First-principles data

LiZn [Pm-3m, no. 221], (110)-oriented surface, 4.3 Å film by PET-OMat-S (machine-learned potential) → γ_surf 0.5 J m-2
WMo2 [I4/mmm], (001) surface, 9.4 Å film by DFT-LDA → calculated band gap 0.0 eV
nickel monoaluminide [P2₁3, no. 198], (001)-oriented surface, 9.3 Å film by GGA-PBE → γ_surf 1.8 J m-2
ordered Si₀.₅Sn₀.₁₂₅Ge₀.₃₇₅ [P-43m, no. 215] by GGA-PBE → density ρ 3.989 g/cc, average nearest-neighbor distance 2.462 angstrom, lattice parameter a 5.717 angstrom, mean interatomic distance between tin and its 4 nearest neighbouring atoms 2.562 angstrom, mean interatomic distance between germanium and its 4 nearest neighbouring atoms 2.448 angstrom
lithium thiogallate [I-42d, no. 122], (110)-oriented surface, 4.0 Å film by optB88-vdW → ionization energy 6.5 eV
hafnium silicate [Cmmm, no. 65], (010)-oriented surface, 6.5 Å film by GGA-PBEsol → ionization energy 7.4 eV
CdCl2 [R-3m], sheet, 2 layers by PBE+D4 → cleavage energy E_cl 0.2 J m-2
Co2AsSb [Cm], (010) surface, 5.5 Å film by DFT-LDA → DOS near E_F (about ±0.2 eV) 1.134 states/eV per atom
Mg₂Ag₄SiGeTe₈ [C2, no. 5] by DFT-LDA → ΔH_mix relative to MgAg₂GeTe₄ (I-4) and MgAg₂SiTe₄ (I-4) 0.654 meV atom⁻¹
PbSrHfTiO₆ [Pmm2, no. 25], substitutional F impurity at the O site (F_O) (next to 2 Hf), 4.17% F by GGA-PBEsol → lattice parameter a 5.621 angstrom, b-axis length 5.663 angstrom, unit cell dimension c 4.162 angstrom, atomic volume change ΔΩ/Ω_0 0.721 %
Pt₂Ni₆GeSi₇ [Pm, no. 6], substitutional Al impurity at the Ni site (Al_Ni) (site 6 of 6), 16.7% Al by AM05 → DOS near E_F (about ±0.4 eV) 0.333 states/eV per atom
BeZnSe₂ [I-42d, no. 122], substitutional Al impurity at the Zn site (Al_Zn), 1 in 8 by GGA-PBE → substitution energy E_sub 1.5 eV
AlB2-type ZrB2 [P6/mmm], Ta substituting for Zr, 1 in 8 by GGA-PBE → substitution energy E_sub 0.9 eV
cubic zinc sulfide, (110)-oriented surface, 15.1 Å film by DFT-LDA → conduction band minimum below the vacuum level 3.9 eV; vs experimental value: electron affinity = 3.8 eV ((110) face, photoemission ionisation energy minus band gap)
In4Se3S [C2/m] by HSE06@PBE → calculated minimum direct band gap 1.178 eV
MnVO₄ [Cmmm, no. 65], substitutional Ti impurity at the vanadium site (Ti_V), 25% Ti by GGA-PBE → net spin magnetisation per cell 14.13 μB, highest spin moment of any atom 2.718 μB
W₂CuAl₅ [P4/mmm, no. 123], substitutional Ge impurity at the Al site (Ge_Al) (next to 6 Al, 2 Cu and 4 W), 1 in 20 by GGA-PBEsol → substitution energy E_sub 0.5 eV
TiO2 [Pnma], (010) surface, 3.8 Å film by PBE+U → ionization energy 7.6 eV; vs experimental value: TiO2 (phase not stated): ionisation energy = 7.3 eV
TiNb₃Ru₆Al₂ [P-3m1, no. 164], (10-10)-oriented surface, 7.5 Å film by r²SCAN → workfunction 4.0 eV
GeBi2Te4 [R3m], sheet, 1 layer by PBEsol0 (remark: doubtful) → ionization energy 6.0 eV
Si₃CGe₂ [I-4m2, no. 119] by r²SCAN → DOS near E_F (about ±0.4 eV) 0.086 states/eV per atom
Sc₃GaAlN₅ [Cm, no. 8] by GGA-PBEsol → mean interatomic distance between scandium and its 6 nearest neighbouring atoms 2.205 angstrom
NaCuAs [P6₃/mmc, no. 194] by GGA-PBE (remark: doubtful) → DOS near E_F (about ±0.4 eV) 0.522 states/eV per atom
2H-tungsten ditelluride [P6₃/mmc, no. 194], freestanding sheet, 1 layer by HSE06@PBE → conduction band minimum below the vacuum level 3.2 eV
Zr₂CN [P4/nmm, no. 129], (100)-oriented surface, 9.8 Å film by GGA-PBEsol → γ_surf 3.3 J m-2
Ga₃AsSb₂ [P3m1, no. 156], (11-20)-oriented surface, 6.3 Å film by GGA-PBEsol → workfunction 4.7 eV
wollastonite (calcium metasilicate) [P-1, no. 2], substitutional In impurity at the Si site (In_Si) (site 2 of 3), 1 in 6 by DFT-LDA → net spin magnetisation per cell 1 μB, highest spin moment of any atom 0.150 μB
ZrWCS [P-6m2, no. 187] by GGA-PBE → DOS near E_F (about ±0.4 eV) 0.428 states/eV per atom
WMo3N4 [P-6m2] by GGA-PBEsol → ΔH_f -0.6 eV/atom
TiNbC₂ [P4/mmm, no. 123], (110)-oriented surface, 11.0 Å film by WC → DOS near E_F (about ±0.2 eV) 0.345 states/eV per atom
indium oxide [C2/m, no. 12], (001)-oriented surface, 13.2 Å film by GGA-PBEsol → γ_surf 0.9 J m-2
VIrO₄ [Cmmm, no. 65], (100)-oriented surface, 12.6 Å film by RPBE → DOS near E_F (about ±0.2 eV) 0.766 states/eV per atom